Computed values

According to PBE0, D023 ZrAl3 [I4/mmm] has a volume of 17 Å³/atom. In the lab, it shows a volume of 17.34 Å³/atom (diffraction). At the revPBE level, CeWO4Cl [Pc] shows a calculated least direct gap of 0.23 eV. According to rVV10, rhombohedral Bi2Se3 [R-3m, #166] has a bulk modulus of 38 GPa. When it is measured, the bulk modulus is 32.9 GPa (powder, equation-of-state fit). According to DFT-HSE06, h-MnHoO3 has a lattice constant a of 6.098 Å and a lattice constant c of 11.364 Å. Experimentally, it has a = 6.134, c = 11.41 Å (hexagonal, LuMnO3 type, prepared at 1400 °C, air-quenched). According to RPBE, rock salt NiO has an elastic constant C33 of 300 GPa, an elastic constant C44 of 58.7 GPa and an elastic constant C66 of 58.7 GPa. Measurements on it find a C44 of 105 GPa. At the DFT-r2SCAN level, B2 ScRh [Pm-3m] shows a volume of 17 Å³/atom. Experiment gives it a volume of 16.45 Å³/atom (diffraction). At the r²SCAN0 level, K2Au2SnS4 [P-1] (on the r2SCAN+rVV10 structure) shows a calculated least direct gap of 3.84 eV. According to optB88-vdW, NbSe3 [P21/m, #11] has an isotropic shear modulus of 23.7 GPa, an isotropic Young's modulus of 60.0 GPa, an isotropic Poisson's ratio of 0.268, an elastic constant C11 of 52.0 GPa, an elastic constant C12 of 18.3 GPa and an elastic constant C13 of 27.2 GPa. In the lab, it shows a Young's modulus of 250 GPa (298 K, along chain axis, vibrating reed). At the DFT-HSE06 level, perovskite MgKF3 shows a bulk modulus of 73 GPa. When it is measured, the bulk modulus is 75.11 GPa (cubic perovskite, 293 K, adiabatic, from single-crystal elastic constants, ultrasonic pulse). At the PBE0 level, K2FeGe3Se8 [P21] shows a volume of 31 Å³/atom. Experiment gives K2FeGe3Se8 (P21) a volume of 28.22 Å³/atom (153 K, diffraction). According to r²SCAN+D3, 2H-MoSe2 has an elastic constant C33 of 52.2 GPa, an elastic constant C44 of 16.5 GPa and an elastic constant C66 of 70.3 GPa. Experiment gives it a C33 of 54.9 GPa (femtosecond pump-probe), a C44 of 17.75 GPa (Raman spectroscopy) and a C66 of 71 GPa (single crystal, micro-Brillouin light scattering). At the DFT-r2SCAN level, thio-LISICON Li4GeS4 shows a volume of 19 Å³/atom. Experiment gives it a volume of 18.59 Å³/atom (diffraction).